compound & symmetry & theory & remark & calculated band-gap energy [eV] & experiment \\
\hline
CuSnIrS4 & Imma & r2SCAN+rVV10 & - & 0.92 & - \\
tetragonal lithium calcium germanate (Li$_{2}$CaGeO$_{4}$) & I-42m & HSE06 & - & 6.22 & - \\
orthorhombic silicon monoselenide (SiSe) & Cmc2$_{1}$ & r2SCANh & - & 1.01 & - \\
orthorhombic Dy$_{2}$YTaO$_{7}$ & Cmcm & HSE06 & 4f levels left out & 5.15 & - \\
monoclinic SrGa$_{2}$As$_{2}$ & P2$_{1}$/c & HSE06 with spin-orbit coupling & - & 1.50 & - \\
monoclinic Rb$_{2}$Zn$_{2}$O$_{3}$ & P2$_{1}$/c & DD-r2SCANH with spin-orbit coupling & - & 4.28 & - \\
orthorhombic stannic oxide (SnO$_{2}$) & Fdd2 & r2SCAN+rVV10 & - & 2.44 & SnO2 (rutile, P42/mnm): band gap = 3.54 eV (298 K, direct) \\
Ba2ZnTeO6 & C2/m & r2SCAN & - & 2.78 & Ba2ZnTeO6 (12-layer polytype, R-3m): band gap = 3.52 eV (powder, UV-visible absorption) \\